Comparing methods with experiment: volume

C3H10Cd2N2Se2 (Cmc21): calculated: r2SCAN+rVV10 12.52 Å³/atom | measured: 12.65 Å³/atom (diffraction)
Au10In3 (P63/m): calculated: r²SCAN 18.27 Å³/atom | measured: 17.71 Å³/atom (diffraction)
C8H6BrNS2 (P21): calculated: r2SCAN+rVV10 12.1 Å³/atom | measured: 12.39 Å³/atom (100 K, diffraction)
C16H10 (P21/c): calculated: r2SCAN+rVV10 10.23 Å³/atom | measured: 10.64 Å³/atom (100 K, diffraction)
K3(B12H12)I (R-3m): calculated: r²SCAN 11.99 Å³/atom | measured: 12.19 Å³/atom (diffraction)
α-MoO3: calculated: r2SCANh 12.96 Å³/atom; LDA 11.88 Å³/atom; GGA-PBEsol 13.82 Å³/atom | measured: 12.68 Å³/atom (diffraction); 12.68 Å³/atom (293 K, diffraction)
Li2ZnI4 (Pnma): calculated: r2SCAN+rVV10 31.01 Å³/atom | measured: 31.79 Å³/atom (diffraction)
SrMn3(PO4)3 (Imma): calculated: r2SCAN+U 12.51 Å³/atom | measured: 12.40 Å³/atom (296 K, diffraction)
Li2WO4-IV (C2/c): calculated: r2SCAN+D3(BJ) 10.08 Å³/atom; GGA-PBE 10.47 Å³/atom; HSE 10.36 Å³/atom | measured: 10.36 Å³/atom (diffraction)
YbP (Fm-3m): calculated: GGA-PBE 22.13 Å³/atom; GGA-PBEsol 20.98 Å³/atom; HSE 22.29 Å³/atom | measured: 21.39 Å³/atom (diffraction)
HoPtGe2 (Immm): calculated: r²SCAN 19.08 Å³/atom | measured: 18.88 Å³/atom (diffraction); 19.27 Å³/atom (diffraction)
CsGa(SeO3)2 (C2/m): calculated: r²SCAN 16.73 Å³/atom | measured: 16.47 Å³/atom (173 K, diffraction)